Simulation summary

| compound | symmetry | case | method | remark | orientationally averaged electronic relative permittivity ε_r,∞ | polarization-averaged long-wavelength refractive index | observed |
|---|---|---|---|---|---|---|---|
| wolframite-type MgMoO4 | P2/c | at 6 GPa | LDA | - | 4.906 | 2.215 | MgMoO4 (C2/m) at ambient pressure: refractive index 1.83 (powder, at 589 nm, middle principal value, grain immersion in white light) |
| K2CaSn2S4 | C2/m | +3.6% biaxial strain in the (100) plane, other dimensions held | PBEsol | doubtful | 5.486 | 2.342 | - |